## MgSr2Te3 [No. 164]
DFT (LDA) results
volume per atom: 31 Å³/atom

## GaInNa2Se4 [No. 82]
PET-OMAD-S+D3(BJ) (machine-learned potential) results
remark: doubtful: it relaxed to a cell whose proportions differ from the given one's by over 8%
lowest optical phonon frequency at Γ (imaginary shown as negative): 66.47 cm^-1

## SnCo [No. 221], lattice parameters set to CoAl values
DFT (r2SCAN) results
calculated band gap: 0.0 eV
observed: unstrained SnCo (P6/mmm): band gap = 0 eV (metallic, no gap)

## Ni4Co5 [No. 139]
EAM (force field) results
remark: without LO-TO splitting
highest optical phonon frequency at Γ: 282 cm^-1

## Ni3PtZr2Si4 [No. 115]
hybrid DFT (HSE06) results
bulk modulus B: 192 GPa

## IrCs2Cl2Br4 [No. 139]
BLYP results
remark: doubtful: the smearing may have much effect on the result
electronic DOS in a window of about ±0.2 eV centered on the Fermi energy: 0.995 states/eV per atom
spin polarization P close to the Fermi level: -43.06 %
maximum site-projected spin moment: 0.406 μ_B

## MoCuO4-III [No. 2], -2% (001) biaxial strain
DFT (r2SCAN) results
maximum first-shell Cu–neighbour separation r_max: 2.006 Å
ε⊥ (normal to the (001) plane): 2.043 %

## Mo6BaKSe6 [No. 174], lattice parameters set to KBaMo6Te6 values
hybrid DFT (HSE06) results
electronic DOS in a window of about ±0.4 eV centered on the Fermi energy: 0.207 states/eV per atom